First-principles data

Zn4InHg3Al4 (space group I4mm) by r2SCAN+D3(BJ) => energy of formation 0.10 eV/atom
TiTaSi (space group P4/nmm) by DFT (r2SCAN) => volume 16.5 Å³/atom
tetragonal perovskite PbTiO3, +1% uniaxial strain parallel to [100] by DFT (r2SCAN) (remark: doubtful: two programs disagree under PBEsol) => lattice constant c 4.425 Å, shortest distance from O to its first shell of neighbours 1.742 Å; vs experiment: unstrained PbTiO3 (tetragonal perovskite, P4mm): a = 3.9, c = 4.142 Å (298 K, X-ray powder diffraction)
ScInZr2O4 (space group Cmmm) by HISS => volume 13.0 Å³/atom
AlTe (space group F-43m) by HSE06+D3(BJ) => density of states within about 0.2 eV of the Fermi level 0.903 states/eV per atom, mean Fermi velocity 5.636 10⁵ m/s
BaInP (space group P3m1) by DFT-PBEsol => elastic Debye temperature 218.7 K
Mg2Zn2STe3 (space group Pmm2), +3% uniaxial strain along [100], other dimensions held by PBEsol+U => energy relative to the unstrained cell 5.138 meV/atom, uniaxial stress, positive in tension 2.047 GPa
Ti3Au2NiInAl2 (space group Amm2) by DFT (r2SCAN) => energy of formation -0.48 eV/atom
Mg2VN3 (space group C2/c) by DFT-PBEsol => energy of formation -1.01 eV/atom
Cs3Ag3Sb2 (space group R-3m) by DFT-PBEsol => calculated band gap 1.22 eV
Zr2N2O (space group I4/mmm) by SevenNet-l3i5 (machine-learned potential) => volume 18.3 Å³/atom
KSbO2 (space group C2/c) by r2SCAN+rVV10 (remark: doubtful: it includes the strain energy of another functional's geometry) => energy of formation -1.69 eV/atom
TiSnPtSe6 (space group P312), at p = 3 GPa by r2SCAN+rVV10 (remark: without LO-TO splitting) => top optical phonon 246 cm-1
In5P3As2 (space group Imm2) by GFN1-xTB (tight binding) => bulk modulus 61 GPa
B1 TaC, (110) in-plane biaxial strain of -1.5%, no out-of-plane cell relaxation by AM05 (remark: without LO-TO splitting) => top optical phonon 620 cm-1
NaLiTa2S4 (space group P-3m1), (0001) in-plane biaxial strain of -1.5%, no out-of-plane cell relaxation by DD-PBE0 => calculated band gap 1.05 eV
NbS2 (space group P42/mnm), at p = 2.5 GPa by hybrid DFT (HSE06) => density of states within about 0.2 eV of the Fermi level 0.375 states/eV per atom
RbTcF6 (space group Fm-3m), (110)-plane biaxial strain: +2% by hybrid DFT (HSE06) (remark: doubtful) => calculated smallest direct gap 2.145 eV
TiSiO4 (space group Cmmm) by DFT (r2SCAN) => energy of formation -3.08 eV/atom
SrV2PdO8 (space group P-3) by DFT (r2SCAN) => calculated smallest direct gap 2.268 eV
ZrPt3S4Se4 (space group P3m1) by r2SCAN+D3(BJ) => energy of formation -0.71 eV/atom
BaZnGa2Al (space group I-4m2), under uniaxial strain of +2% in the [001] direction, other dimensions fixed by hybrid DFT (HSE06) => calculated band gap 0.00 eV
K2NaLiCu4Se4 (space group C2/m) by DFT-PBEsol => energy of formation -0.63 eV/atom
SrPdSb (space group P-6m2), +1% uniaxial strain parallel to [1-100] by r2SCAN-L => calculated band gap 0.00 eV
CaO by rigid-ion Morse (force field) (remark: without LO-TO splitting) => top optical phonon 391 cm-1; vs experiment: highest zone-centre phonon 311 cm⁻¹
Ag2CuPSe4 (space group I-4) by MS-PBEl => mean electron mass 0.08 m_e
Li2YO6I (space group R-3) by hybrid DFT (HSE06) => calculated smallest direct gap 5.031 eV
SnPbGe3Si3 (space group Pm), (001)-plane biaxial strain: +1.6% by DFT (LDA) => volume 24.4 Å³/atom
LiN3 (space group R-3m) by WC => energy of formation -0.31 eV/atom; vs experiment: LiN3 (C2/m): formation enthalpy 10.8 kJ/mol (298 K)
Ga5As3Se3 (space group Pmm2) by PET-OMAD-S (machine-learned potential) => volume 23.7 Å³/atom
Mg2HgZnTe4 (space group Pmm2) by DFT-PBEsol => volume 32.2 Å³/atom
Sr2Co6Al3Ga (space group P-6m2) by SevenNet-0 (machine-learned potential) => shear modulus (Hill average) 53.53 GPa, Young's modulus (Hill average) 138.6 GPa, highest zone-centre vibration of the computed cell 394.7 cm⁻¹, energy of mixing from SrCo3Ga2 and SrCo3Al2 in the P6/mmm structure -2.034 meV/atom, Poisson's ratio (Hill average) 0.294, longitudinal speed of sound in a polycrystal 5.595 km/s